According to mBEEF, tetragonal SnCo$_2$Ti (P4/mmm) ((001)-plane biaxial strain: -0.5%) has a magnetic moment per atom of 0.52 μ_B/atom. Experiment gives unstrained SnCo2Ti (Fm-3m) a saturation moment per atom of 0.49 μB.

At the r2SCAN level, stannite ZnCu$_2$GeSe$_4$ (I$\bar{4}$2m) shows a lattice parameter along the a axis of 5.580 angstrom, a c lattice constant of 11.20 angstrom, a volumetric mass density of 5.536 g/cm³, a mean NN distance of 2.406 angstrom, a shortest bond length from Cu to its first coordination sphere of 2.393 angstrom and a first-shell Cu bond distance (max.) of 2.393 angstrom. In experiments on it, a = 5.61, c = 11.047 Å (stannite, 300 K) and the density is 5.52 g/cm³ (stannite, X-ray).

At the r2SCAN level, trigonal PbCd$_5$S$_3$Se$_3$ (P3m1) (at the lattice parameters of Cd$_5$HgS$_3$Se$_3$) shows a hole effective mass (harmonic mean over directions) of 1.823 mₑ.

According to PBEsol, trigonal Hg$_2$PbTe$_3$ (P$\bar{3}$m1) (P = 3 GPa) has a near-Fermi-level density of states (DOS, window half-width ≈ 0.2 eV) of 0.332 states/eV per atom.

According to AM05, Mn3Al5 (Cmmm) (remark: doubtful: it includes the strain energy of another functional's geometry) has a ΔH$_f$ of -0.20 eV atom⁻¹.

At the HSE06 level, Mn3N (P6322) shows a maximum atom-resolved spin moment of 3.464 Bohr magnetons.

At the PBEsol level, trigonal Ac$_2$SeTeF$_2$ (P$\bar{3}$m1) shows a stiffness matrix element C13 of 42.45 GPa, a stiffness matrix element C33 of 104.1 GPa, a stiffness matrix element C44 of 43.72 GPa, a Poisson's ratio ν$_H$ in the Hill approximation of 0.268, a longitudinal acoustic velocity (polycrystalline average) of 4.024 km/s and a v$_t$ (polycrystal) of 2.265 km/s.

At the PBEsol level, cubic Au$_2$MnMg (Fm$\bar{3}$m) shows a bulk modulus B$_0$ of 115 GPa.

At the r2SCAN level, tetragonal Pd$_9$Fe$_2$Hf (P4/mmm) (+2% biaxial (110) strain at constant perpendicular cell length) shows a magnetic moment per atom of 0.75 μ_B/atom.

At the PET-OMAD-S (machine-learned potential) level, orthorhombic Sc$_4$CSeS$_2$ (Imma) (Imma atomic arrangement with 62% mixed pairs) shows a ΔH$_f$ of -1.63 eV atom⁻¹.

At the PBEsol level, tetragonal In$_2$Sr$_3$O$_6$ (I4/mmm) shows a calculated minimum direct band gap of 1.682 eV.

At the HSE06 level, trigonal FeAcLiH$_6$ (P3m1) shows a calculated minimum direct band gap of 2.823 eV.

According to WC, ScGaO3 (P63/mmc) (on the lattice of ScInO3) has a calculated band gap E$_g$ of 1.38 eV.

At the rev-vdW-DF2 level, monoclinic SnNbTe$_4$ (C2/m) shows a mean atomic volume of 29.8 Å³/atom.

According to PBEsol+DMFT, tetragonal IrMoTaMn (P4/nmm) has a largest lasting magnetic moment of any d shell in the paramagnetic regime of 2.856 Bohr magnetons and a max. d-shell μ$_{inst}$ of 3.204 Bohr magnetons.

At the HISS level, Mn3Si (P63/mmc) (on the lattice of Mn3Ge) shows a near-Fermi-level density of states (DOS, window half-width ≈ 0.2 eV) of 0.370 states/eV per atom, a spin polarization around the Fermi energy of -32.62 % and a maximum atom-resolved spin moment of 3.623 Bohr magnetons. In the lab, unstrained Mn3Si (Fm-3m) shows an ordered moment of 0.19 μB (single crystal, for Mn, single-crystal neutron diffraction).

According to HSE06, orthorhombic CrAlZr$_6$O$_2$ (Amm2) (P = 2 GPa) has a mean atomic volume of 16.5 Å³/atom.

According to PET-OMAD-S (machine-learned potential), orthorhombic Au$_2$TlKI$_4$ (I222) (remark: without LO-TO splitting) has a highest Γ-point phonon frequency of 192 cm^-1.

At the r2SCAN level, Hf4InC3 (P63/mmc) shows a ΔH$_f$ of -1.04 eV atom⁻¹.

According to MACE-MPA-0 (machine-learned potential), monoclinic Nb$_3$TaP$_4$ (Cm) has a mean atomic volume of 15.5 Å³/atom.

At the r2SCAN-L level, InAl4P4Sb (R3m) (+2% biaxial strain in the (0001) plane) shows a mean atomic volume of 23.7 Å³/atom.

At the LDA level, Mg2La3YO8 (Amm2) shows a mean atomic volume of 12.6 Å³/atom.

At the HLE17 level, cubic CO$_2$ (Pa$\bar{3}$) shows an average electron effective mass of 0.83 mₑ.

According to SCC-DFTB (tight binding), Ag (Im-3m) (at 2.5 GPa) has a near-Fermi-level density of states (DOS, window half-width ≈ 0.2 eV) of 0.345 states/eV per atom and a Fermi-surface average of v$_F$ of 11.58 10⁵ m/s.